Computed values

1. Ga$_{2}$AlSb$_{3}$ (#44), under an applied pressure of 6 GPa: PBE+D3(BJ) (remark: without LO-TO splitting) highest zone-center phonon 353 cm-1
2. NaMgBO$_{3}$ (#15): r2SCAN+D3(BJ)-ATM volume 10 Å³/atom [measured: volume = 10.02 Å³/atom (295 K, diffraction)]
3. NaSn3 (Pm-3m), +1.2% uniaxial strain along [001]: PW91 calculated band gap 0.0 eV
4. ordered Cd$_{0.5}$Hg$_{0.5}$Se (#160), under biaxial strain of -2% in the (0001) plane: r2SCAN lattice constant a 4.277 Å, lattice constant c 21.71 Å, density 6.822 g/cm³, mean distance to the nearest neighbour 2.648 Å, shortest distance from Se to its first shell of neighbours 2.640 Å, longest distance from Se to its first shell of neighbours 2.662 Å
5. ordered Si$_{0.5}$Ge$_{0.25}$Sn$_{0.25}$ (#156), uniaxial strain ε = +1.5% along [11$\bar{2}$0]: r2SCAN energy relative to the unstrained cell 2.000 meV/atom, uniaxial stress, positive in tension 1.819 GPa
6. Fe$_{5}$Co$_{2}$Ni$_{3}$ (#123): EAM (force field) volume 11 Å³/atom
7. BaMgFeH6 (F-43m): SevenNet-0 (machine-learned potential) volume 11 Å³/atom
8. Os (#194): LDA volume 14 Å³/atom [measured: volume = 13.98 Å³/atom (diffraction)]
9. Sn$_{3}$S$_{4}$Se$_{2}$ (#164), under biaxial strain of +1.5% in the (0001) plane: MACE-MPA-0+D3(BJ) (machine-learned potential) energy relative to the unstrained cell 4.782 meV/atom, mean in-plane stress, positive in tension 2.080 GPa
10. SrTiNi2Sb2 (R3m): vdW-DF-cx density of states within about 0.2 eV of the Fermi level 0.253 states/eV per atom
11. TaNbAsP (#44), uniaxial strain ε = +1.6% along [010]: r2SCAN+rVV10 density of states within about 0.2 eV of the Fermi level 0.135 states/eV per atom
12. TiPtAl2 (Fm-3m): PBEsol magnetic moment 0.5 μB/atom
13. CoRu (#221): PBE formation energy 0.3 eV/atom
14. Rb2PdC2 (P-3m1): PBEsol+SOC electron effective mass 0.42 m_e
15. ordered W$_{0.75}$Mo$_{0.25}$O$_{3}$ (#38), uniaxial strain ε = -1% along [100]: PBEsol (remark: doubtful) electron effective mass 0.23 m_e
16. Si6Ge3CSn2 (Cm), -1.5% biaxial strain in the (001) plane: PET-MAD-S 1.6 (machine-learned potential) volume 21 Å³/atom
17. CdHg$_{2}$SeTe$_{2}$ (#156): Stillinger-Weber (force field) shear modulus (Hill average) 18.17 GPa, Young's modulus (Hill average) 48.13 GPa, elastic constant C11 71.81 GPa, elastic constant C12 33.06 GPa, elastic constant C13 31.39 GPa, elastic constant C33 75.72 GPa
18. CoCu2Al2 (R3m): PBEsol magnetic moment 0.2 μB/atom
19. TlLaTa$_{2}$O$_{7}$ (#123): HSE06@PBE calculated smallest direct gap 4.267 eV
20. Ba$_{2}$CaOsO$_{6}$ (#225), under biaxial strain of +1% in the (111) plane: PET-OMat-S (machine-learned potential) (remark: not the ground state) energy relative to the unstrained cell 1.656 meV/atom, mean in-plane stress, positive in tension 1.760 GPa
21. Nb$_{3}$Ir (#223): PBE density of states within about 0.2 eV of the Fermi level 0.669 states/eV per atom
22. Ge$_{4}$S$_{2}$SeTe (#6): rev-vdW-DF2 (remark: doubtful) electron effective mass 0.33 m_e
23. paraelectric LiNbO3 (R-3c), +3% biaxial strain in the (0001) plane: WC volume 11 Å³/atom [measured: unstrained LiNbO3 (R-3c): volume = 10.29 Å³/atom (diffraction)]
24. HfNi$_{6}$Si$_{6}$ (#191): PBE lattice constant a 4.939 Å, lattice constant c 7.571 Å